{"formula": "CaNi₄O₈", "sg": "R-3m", "xc": "GGA-PBEsol", "V/N [A^3/atom]": 11.7}
{"formula": "ordered MoSe₁.₅Te₀.₅", "sg": "P3m1", "case": "-3% (0001) biaxial strain", "experimental value": "MoSe1.5Te0.5 (alloy, P63/mmc): optical gap 1.42 eV (1 layer, photoluminescence peak)", "xc": "PBE0", "theoretical band gap [eV]": 1.80}
{"formula": "HfNi₄Sn", "sg": "F-43m", "case": "-2% (001) biaxial strain", "xc": "GGA-PBEsol", "electronic density of states near the Fermi level (within about 0.2 eV) [states/eV per atom]": 0.866, "energy difference ΔE with respect to the unstrained lattice [meV/atom]": 8.962, "mean in-plane stress σ_∥ (positive = tensile) [GPa]": -5.410}
{"formula": "MgCd2S3", "sg": "P63mc", "case": "+2% biaxial strain in the (10-10) plane", "xc": "GGA-PBE", "energy difference ΔE with respect to the unstrained lattice [meV/atom]": 4.419, "mean in-plane stress σ_∥ (positive = tensile) [GPa]": 1.540}
{"formula": "ordered InP₀.₂As₀.₄Sb₀.₄", "sg": "Imm2", "xc": "SevenNet-l3i5 (machine-learned potential)", "bulk modulus K [GPa]": 43}
{"formula": "La2ScAlO6", "sg": "P4/mmm", "xc": "DFT-LDA", "V/N [A^3/atom]": 11.6}
{"formula": "Nb2Cd3Sb4", "sg": "P-43m", "xc": "MACE-MPA-0 (machine-learned potential)", "remark": "without LO-TO splitting", "maximum zone-center phonon frequency (no LO-TO splitting) [cm^-1]": 159}
{"formula": "CuPt-ordered GaAs₀.₅Sb₀.₅", "sg": "R3m", "xc": "LAK", "remark": "doubtful", "electronic density of states near the Fermi level (within about 0.2 eV) [states/eV per atom]": 0.008}
{"formula": "GeSi5N8", "sg": "Pm", "case": "-1.5% biaxial strain in the (001) plane", "xc": "GGA-PBEsol", "a-axis length [Å]": 7.562, "lattice constant b [Å]": 2.895, "lattice constant c [Å]": 7.740, "theoretical density [g/cm^3]": 3.649, "mean NN distance [Å]": 1.733, "shortest N nearest-neighbour distance [Å]": 1.719}
{"formula": "MgCr2S4", "sg": "Fd-3m", "case": "at 5 GPa", "xc": "vdW-DF-cx", "maximum local spin moment [Bohr magnetons]": 2.854}
{"formula": "Nb2C", "sg": "Pnma", "case": "+1.6% uniaxial strain along [010]", "xc": "WC", "electronic density of states near the Fermi level (within about 0.4 eV) [states/eV per atom]": 0.482}
{"formula": "ordered Hf₀.₂₅Ti₀.₇₅O₂", "sg": "C222", "case": "-1% (001) biaxial strain", "xc": "HSE06 hybrid DFT", "theoretical smallest direct gap [eV]": 3.729}
{"formula": "SeS2", "sg": "C2", "case": "at 4 GPa", "xc": "revPBE+D3(BJ)", "remark": "doubtful", "hole conductivity effective mass (directional harmonic mean) [m_e]": 0.322}
{"formula": "MnFe₂Ni₉", "sg": "P4/mmm", "case": "+1.5% (110) biaxial strain", "xc": "revPBE", "electronic density of states near the Fermi level (within about 0.4 eV) [states/eV per atom]": 0.793, "spin polarization near E_F [%]": -37.80, "maximum local spin moment [Bohr magnetons]": 3.233}
{"formula": "ordered NbAs₀.₅P₀.₅", "sg": "Cm", "case": "+0.8% [100] uniaxial strain", "xc": "GGA-PBE", "a-axis length [Å]": 12.17, "lattice constant b [Å]": 3.404, "lattice constant c [Å]": 10.20, "theoretical density [g/cm^3]": 7.171, "mean NN distance [Å]": 2.564, "shortest Nb nearest-neighbour distance [Å]": 2.537}
{"formula": "lanthana", "sg": "P6/mmm", "case": "+2% (0001) biaxial strain", "experimental value": "unstrained La2O3 (P-3m1): electronic permittivity 4 (from refractive index squared); unstrained La2O3 (phase not stated): refractive index 1.88 (at 525 nm, approximate, for 500-550 nm)", "xc": "GGA-PBEsol", "lowest optical phonon frequency at Γ (imaginary shown as negative) [cm^-1]": 64.40, "direction-averaged optical dielectric constant": 3.693, "mean long-wavelength refractive index": 1.922}
{"formula": "PbCdSSe", "sg": "Pmm2", "xc": "DFT-LDA", "E_form [eV atom⁻¹]": -0.38}
{"formula": "β-tin nitride", "sg": "P6₃/m", "xc": "PET-OMAD-S+D3(BJ) (machine-learned potential)", "V/N [A^3/atom]": 16.3}
{"formula": "NbCrN₂", "sg": "Pmm2", "case": "+2.4% [001] uniaxial strain", "xc": "GGA-PBEsol", "a-axis length [Å]": 2.724, "lattice constant b [Å]": 2.793, "lattice constant c [Å]": 4.954, "theoretical density [g/cm^3]": 7.619, "mean NN distance [Å]": 2.108, "shortest N nearest-neighbour distance [Å]": 2.091}
{"formula": "CsKCdSe₂", "sg": "P-4m2", "xc": "r2SCAN meta-GGA", "hole conductivity effective mass (directional harmonic mean) [m_e]": 1.282, "VRH shear modulus G [GPa]": 8.26, "VRH-averaged elastic modulus E [GPa]": 22.41, "elastic stiffness constant C11 [GPa]": 36.10, "elastic stiffness constant C12 [GPa]": 20.02}
{"formula": "NaH₄N₃C₃O₄", "sg": "P-1", "case": "-1% [001] uniaxial strain", "xc": "PBE+D3(BJ)", "remark": "doubtful", "hole conductivity effective mass (directional harmonic mean) [m_e]": 6.157}
{"formula": "SiGe₂C", "sg": "P-4m2", "case": "+1% [100] uniaxial strain", "xc": "GGA-PBE", "V/N [A^3/atom]": 17.1}
{"formula": "VSi2", "sg": "I4/mmm", "experimental value": "VSi2 (P6422): volume 12.82 Å³/atom (diffraction)", "xc": "GGA-PBEsol", "V/N [A^3/atom]": 12.5}
{"formula": "sphalerite (zinc sulphide)", "experimental value": "formation enthalpy -49.2 kcal/mol (zinc blende, 298 K)", "xc": "LAK", "remark": "doubtful: it includes the strain energy of another functional's geometry", "E_form [eV atom⁻¹]": -1.10}
{"formula": "wurtzite AlSb", "sg": "P63mc", "case": "+1.6% biaxial strain in the (0001) plane", "experimental value": "unstrained AlSb (F-43m): volume 28.86 Å³/atom (diffraction)", "xc": "GGA-PBEsol", "V/N [A^3/atom]": 30.0}
{"formula": "MnRu6Al", "sg": "P4/mmm", "case": "on the lattice of MnNi6Al", "xc": "GGA-PBE", "mean NN distance [Å]": 2.498, "mean bond length between the Ru site and its 12 nearest neighbours [Å]": 2.523}
{"formula": "GeScInSe4", "sg": "I-4m2", "case": "+2% biaxial strain in the (001) plane", "xc": "revPBE", "theoretical band gap [eV]": 0.00}
{"formula": "Bi2Sb2SeTe5", "case": "sheet", "xc": "GGA-PBEsol", "remark": "doubtful", "ionisation energy [eV]": 5.11}
{"formula": "W₂MoO₉", "sg": "Cmmm", "xc": "HSE06@PBE", "theoretical smallest direct gap [eV]": 2.564}
{"formula": "SnGeSi2O8", "sg": "Pm", "xc": "r2SCAN meta-GGA", "E_form [eV atom⁻¹]": -2.29}
{"formula": "CdAs2O6", "sg": "P-31m", "case": "+1.5% biaxial strain in the (0001) plane, other dimensions held", "xc": "GGA-PBEsol", "remark": "without LO-TO splitting", "maximum zone-center phonon frequency (no LO-TO splitting) [cm^-1]": 704}
{"formula": "spinel copper(II) gallate", "experimental value": "CuGa2O4 (amorphous): optical gap 3.59 eV (film, as-deposited by RF sputtering, not crystallized, Tauc plot)", "xc": "GGA-PBE", "theoretical band gap [eV]": 0.00}